Calculated properties

According to HSE06, Ba3Ti2S7 (I4/mmm) has a calculated band gap E_g of 0.59 eV.

At the r2SCAN level, CaAl2TeO6 (C2/c) shows a calculated band gap E_g of 3.62 eV.

At the HSE06 level, barium titanium sulfide (BaTiS4) (C2/c) shows a calculated band gap E_g of 2.25 eV.

At the HSE06 level, sodium cobalt neptunium sulfide (NaCoNp2S4) (Cmcm) shows a calculated band gap E_g of 0.87 eV.

According to HSE06, Sr3Cu2IrO9 (P-3m1) has a calculated band gap E_g of 1.39 eV.

According to GW (G0W0 from r2SCAN), strontium calcium tungsten oxide (Sr2CaWO6) (Fm-3m) has a calculated band gap E_g of 4.87 eV. In the lab, Sr2CaWO6 (P21/c) shows an optical gap of 3.6 eV (at room temperature, from the onset of optical absorption).

At the r2SCAN level, the Ru-Pt-Ga-Al compound RuPtGaAl (F-43m) shows a calculated band gap E_g of 0.00 eV.

At the HSE06 level, K2Sr2TeO6 (C2/m) shows a calculated band gap E_g of 4.00 eV.

According to r2SCAN, calcium gold gallium germanide (Ca2Au4Ga3Ge) (P-4m2) has a calculated band gap E_g of 0.00 eV.

At the r2SCAN level, scandium cobalt arsenide (Sc2CoAs) (P21/m) shows a calculated band gap E_g of 0.00 eV.

According to HSE06, C16H14BrCuN2O (P-1) has a calculated band gap E_g of 1.57 eV.

At the HSE06 level, barium ytterbium cadmium phosphide (BaYbCdP2) (Cmc21) shows a calculated band gap E_g of 0.76 eV.

At the HSE06 level, lanthanum palladium phosphide (LaPdP) (I41md) shows a calculated band gap E_g of 0.00 eV.

At the HSE06 level, thallium lanthanum chromium oxide (TlLaCr2O8) (P4/nnc) shows a calculated band gap E_g of 3.75 eV.

According to HSE06, K4CuGe2O7 (P-1) has a calculated band gap E_g of 3.95 eV.

At the HSE06 level, AgSbH2Cl8 (C2/m) shows a calculated band gap E_g of 2.29 eV.